* α-Zn3P2 [P4_2/nmc, No. 137]: LDA length of lattice vector a 7.889 Å, c-axis lattice parameter 11.115 Å [observed: a = 8.097, c = 11.45 Å (tetragonal)]
* sursassite (Mn2Al3Si3O11(OH)3): optB88-vdW length of lattice vector a 8.691 Å, length of lattice vector b 5.784 Å, c-axis lattice parameter 9.726 Å, β 109.10 °
* CaC2 [I4/mmm]: HSEsol length of lattice vector a 3.832 Å, c-axis lattice parameter 6.344 Å [observed: a = 3.87, c = 6.37 Å (C11 tetragonal)]
* LaCuOTe [P4/nmm]: r2SCANh length of lattice vector a 4.177 Å, c-axis lattice parameter 9.386 Å [observed: a = 4.178 Å (single crystal, 153 K, single-crystal X-ray diffraction)]
* monoclinic CdSiO3: optB86b-vdW length of lattice vector a 6.995 Å, length of lattice vector b 7.315 Å, c-axis lattice parameter 15.125 Å, β 94.72 ° [observed: a = 6.946, b = 7.256, c = 15.07 Å (on the paper's own axes)]
* Sb5O7I [P21/c]: rev-vdW-DF2 length of lattice vector a 6.822 Å, length of lattice vector b 12.669 Å, c-axis lattice parameter 13.522 Å, β 121.31 °
* C15 Laves phase CeIr2: r2SCAN-L length of lattice vector a 7.633 Å [observed: a = 7.571 Å (C15 Cu2Mg type)]
* cubic LuPd3 [Pm-3m, No. 221]: HSE06+D3 length of lattice vector a 3.989 Å [observed: a = 4.036 Å (diffraction)]
* C14 ScFe2 [P6_3/mmc, No. 194]: r2SCANh length of lattice vector a 5.074 Å, c-axis lattice parameter 8.191 Å [observed: a = 4.974, c = 8.135 Å (300 K, powder XRD)]
* rhombohedral NaBO2 [R-3c, No. 167]: r²SCAN length of lattice vector a 11.861 Å, c-axis lattice parameter 6.346 Å [observed: a = 11.94, c = 6.49 Å]
* phenacite-type Ge3N4: LAK length of lattice vector a 8.119 Å, c-axis lattice parameter 3.115 Å [observed: a = 8.028, c = 3.077 Å (β)]
* chrysoberyl (BeAl2O4): HSE06+D3 length of lattice vector a 9.319 Å, length of lattice vector b 5.427 Å, c-axis lattice parameter 4.389 Å [observed: a = 9.404, b = 5.476, c = 4.427 Å (diffraction, on the paper's own axes)]